Calculated properties

- RhV in P4/mmm, external pressure of 12 GPa: SCAN V/N 12.7 Å3/atom; vs experimental value: RhV (P4/mmm) at ambient pressure: volume = 13.58 Å³/atom (diffraction)
- AuCs5Cl4 in C2/m: WC (remark: doubtful: it includes the strain energy of another functional's geometry) E_f -1.81 eV/atom
- In4CsI5 in R-3m: WC calculated smallest direct gap 1.269 eV
- silicon ditelluride in I4/mcm: BEEF-vdW V/N 27.3 Å3/atom
- SnMo2B in R3m: r2SCAN meta-GGA V/N 14.9 Å3/atom
- In7P3As3Sb in Imm2: MACE-MPA-0 (machine-learned potential) V/N 29.1 Å3/atom
- Y2ScInN4 in I-4m2: r2SCAN meta-GGA E_f -1.50 eV/atom
- ReCsCl6 in R-3m, external pressure of 2 GPa: DFT-LDA total magnetic moment per atom 0.25 μ_B/atom
- Mg4Ge4Te3SSe4 in P1: MN12-SX calculated energy band gap 2.09 eV
- RuCo4Ga3 in P4/mmm: PBEsol+SOC electronic density of states near the Fermi level (within about 0.2 eV) 0.818 states/eV per atom, maximum site-projected spin moment 0.468 μ_B, magnitude of the largest atomic orbital magnetic moment 0.016 μ_B
- CdZn3Mg4Te8 in C2: PET-MAD-S 1.6 (machine-learned potential) V/N 31.8 Å3/atom
- TiW2S5Te in Cm, (001)-plane biaxial strain: +1%, cell clamped out of plane: rev-vdW-DF2 (remark: doubtful: the gap is so narrow that the bands may be crossed or inverted) calculated smallest direct gap 0.308 eV
- NiRhPd3 in Cm: mBEEF electronic density of states near the Fermi level (within about 0.2 eV) 0.908 states/eV per atom, spin polarization ratio near the Fermi energy -51.28 %, maximum site-projected spin moment 1.178 μ_B
- Fe3As2O8 in P-1: HSE06 hybrid DFT E_f -1.49 eV/atom
- Co5PdNi2 in R3m, at 15 GPa: SOGGA total magnetic moment per atom 1.21 μ_B/atom
- SrGeP2O8 in C2/m: LAK E_f -2.63 eV/atom
- ordered Sb2Se0.5Te2.5 in Imm2: DFT-LDA electronic density of states near the Fermi level (within about 0.2 eV) 0.634 states/eV per atom
- Sn3GeSi10 in R3m: PET-MAD-S 1.6 (machine-learned potential) lowest q = 0 optical phonon frequency ν_opt (minus sign if imaginary) 33.72 1/cm
- Pt3Sn2S5Se5 in P3m1, constrained to the Ti2Pt3S5Se5 lattice: r²SCAN+D3(BJ) ⟨dNN⟩ 2.495 Å, average of the 6 shortest interatomic distances from the Sn site 2.593 Å
- Cr7V in P4/mmm: OFR2 calculated energy band gap 0.00 eV
- CuIr4 in I4/m: DFT (PBEsol) electronic density of states near the Fermi level (within about 0.2 eV) 0.865 states/eV per atom
- Sn6H16O4P2 in P-1, ε_biax = +1.5% in the (100) plane: rVV10 (remark: doubtful: it relaxed to a cell whose proportions differ from the given one's by over 8%) me* 0.56 m_e
- ScHI2 in R3m, under +3% shear between [1-100] and [0001]: M11-L (remark: doubtful) me* 1.49 m_e
- Ca3V2O8 in C2/m, -2.25% uniaxial strain along [010]: evGW@r²SCAN calculated smallest direct gap 7.193 eV; vs experimental value: unstrained Ca3V2O8 (R3c): optical gap = 3.5 eV (fundamental absorption boundary, optical absorption)